Calculations on cubic Sr₂SnFeO₆ (strontium tin iron oxide) (Fm-3m) with LAK yield a magnetization M of 0.40 Bohr magnetons per atom.

Calculations on Ta2VTiSi4 (Pmm2) with PET-OMat-S (machine-learned potential) yield a volume per atom of 15.1 Å³/atom.

Calculations on a sheet of Hf2VSe6 (+1.2% biaxial strain in its plane) with MACE-MPA-0 (machine-learned potential) yield a strain energy of 2.209 meV/atom and an average in-plane stress σ2D (+ tensile, − compressive) of 0.737 N/m.

Calculations on CoAu2Ag (C2/m) (+0.8% uniaxial strain along [100]) with PET-OMat-S (machine-learned potential) yield a strain energy of 0.202 meV/atom and a uniaxial stress (+ tensile, − compressive) of 0.477 GPa.

With GGA-PBEsol, we obtain for orthorhombic YScInN₃ (yttrium scandium indium nitride) (Imm2) a total (electronic + ionic) dielectric constant of 52.9.

With DFT-LDA, we obtain for an isolated sheet of Sb₄S₃SeTe₂ (remark: doubtful) an EA of 4.64 eV.

Calculations on tetragonal intermetallic Be₁₂Co (I4/mmm) (biaxial ε∥ = -0.5%, (001) plane) with PET-OMat-S (machine-learned potential) yield a strain energy of 0.424 meV/atom and a mean in-plane stress (negative in compression) of -1.704 GPa.

Measurements on unstrained MoN (P63mc) find a volume of 10.01 Å³/atom (diffraction). Calculations on δ-MoN (P6₃mc) (-0.5% [0001] uniaxial strain) with PET-OMAD-S (machine-learned potential) yield a volume per atom of 9.8 Å³/atom.

With GGA-PBEsol, we obtain for monoclinic intermetallic Al₂HgSn (Cm) (remark: doubtful) a ⟨vF⟩ of 10.10 10⁵ m/s.

Calculations on In4Se3S (P3m1) (-2% biaxial strain in the (0001) plane) with MACE-MPA-0+D3(BJ) (machine-learned potential) yield a volume per atom of 28.6 Å³/atom.

Calculations on rhombohedral ordered PbSe₀.₅Te₀.₅ (R-3m) with GFN1-xTB (tight binding) (remark: without LO-TO splitting) yield an ω_max(Γ) of 168 cm-1.

With PET-OMat-S (machine-learned potential), we obtain for trigonal intermetallic CoPtAl (P3m1) a volume per atom of 13.6 Å³/atom.

With GGA-PBE, we obtain for tetragonal Ga₄Al₂P₃Sb₃ (P-4m2) (P-4m2 ordering, 22% unlike pairs) a calculated lowest direct band-gap energy E_dir of 0.283 eV.

Calculations on Ga2AlSb3 (I-4m2) with HSE06@PBE yield a calculated lowest direct band-gap energy E_dir of 1.019 eV.

With GGA-PBE, we obtain for HgZnGaBi2 (P2/m) a volume per atom of 29.0 Å³/atom.

With r2SCAN+D3(BJ), we obtain for monoclinic NbWS₄ (niobium tungsten sulfide) (Cm) (biaxial ε∥ = +1%, (100) plane) a volume per atom of 18.8 Å³/atom.

Calculations on Sn2CGe (P-4m2) with r²SCAN yield a DOS at EF of 0.093 states/eV per atom.

With GFN1-xTB (tight binding), we obtain for monoclinic GaAlAsP (Cm) a volume per atom of 22.2 Å³/atom.

With PET-OMAD-S (machine-learned potential), we obtain for tetragonal SnCdS₂ (tin cadmium sulfide) (P4/mmm) (+3% [100] uniaxial strain) a volume per atom of 21.7 Å³/atom.

With GGA-PBEsol, we obtain for orthorhombic ScInAlGaN₄ (Imma) (biaxial ε∥ = -0.8%, (010) plane) (remark: doubtful: the k-points may have missed a band edge, or a crossing of bands) a hole conductivity effective mass (directional harmonic mean) of 0.635 m0.

With GGA-PBE, we obtain for orthorhombic HfSiCSn (Pmm2) a crystal density of 7.553 g cm⁻³, a mean nearest-neighbour distance of 2.183 Å, a lattice parameter along the a axis of 3.060 Å, a b lattice parameter of 3.251 Å, a cell parameter along the c axis of 7.452 Å and an average distance from the Hf site to its 4 nearest neighbors of 2.921 Å.

Calculations on anti-Ruddlesden-Popper Ba4Sb2O (I4/mmm) (-3% uniaxial strain along [110]) with GGA-PBE yield a calculated bandgap energy of 0.61 eV.

With DFT-LDA, we obtain for tetragonal ordered Sn₀.₅Ge₀.₂₅Si₀.₂₅ (P-4m2) (at 3 GPa) (remark: without LO-TO splitting) an ω_max(Γ) of 366 cm-1.

Calculations on rhombohedral SrCu₃AuSb₂ (strontium copper gold antimonide) (R3m) with MACE-MPA-0 (machine-learned potential) yield a formation energy of -0.25 eV atom⁻¹.